chalcopyrite silver aluminium sulfide [I-42d, no. 122] by B3LYP → static k value 7.8
schafarzikite-type zinc antimonite by HSEsol → static k value 10.9
chalcopyrite copper gallium disulfide [I-42d, no. 122] by B3LYP → static k value 9.3; vs observed: static permittivity = 8.5 (5 K, analysis of the exciton absorption edge)
Ba2MnTiO5 [Ima2, no. 46] by r²SCAN+U, with HSE06's ε∞ → static k value 21.6
CdGe2O5 [P-1, no. 2] by r2SCAN meta-GGA → static k value 13.0
tetragonal AIS by HSEsol → static k value 8.8
Cu2CdGeSe2S2 [C2, no. 5] by r2SCAN meta-GGA → static k value 12.5
Cd3ZnS4 [P-43m] by HSEsol → static k value 8.6
CdBeS2 [Pna2_1, no. 33] by r²SCANh → static k value 8.6
ZnSn(BO3)2 [R-3, no. 148] by r²SCANh → static k value 9.4
Sc3AlO6 [R-3, no. 148] by HSE06 hybrid DFT → static k value 12.6
Naples yellow [Ima2, no. 46] by r²SCANh → static k value 23.7
MgP2 [Pna2_1, no. 33] by HSEsol → static k value 8.2
Cu2MgSiS4 [Pmn2_1, no. 31] by r2SCAN meta-GGA → static k value 8.0
Ba2O(SeO4) [C2/m, no. 12] by r²SCAN0 → static k value 11.3
potassium thioantimonite [P2_13, no. 198] by r²SCAN+rVV10 → static k value 7.6
Tl3TaO4 [P6_3, no. 173] by r2SCAN meta-GGA → static k value 8.9
Mg2ZnAs2 [P3m1, no. 156] by r2SCAN meta-GGA → static k value 26.1
SrSm2Al2O7 [I4/mmm, no. 139] by r2SCAN meta-GGA → static k value 19.1; vs observed: SrSm2Al2O7 (alloy, I4/mmm): static permittivity = 21.3 (microwave dielectric measurement)
La3AgGeS7 [P63] by r2SCAN meta-GGA → static k value 15.4
delafossite LuAgO2 [R-3m] by r²SCANh → static k value 9.8
ilmenite-type magnesium metastannate by r²SCANh → static k value 9.7; vs observed: MgSnO3 (phase not stated): static permittivity = 33 (ceramic, 293 K, at 1 MHz)
K2MnV2O7 [P-42_1m, no. 113] by r²SCAN+U, with HSE06's ε∞ → static k value 6.7
NaSi2N3 [Cmc2_1, no. 36] by HSE06 hybrid DFT → static k value 8.0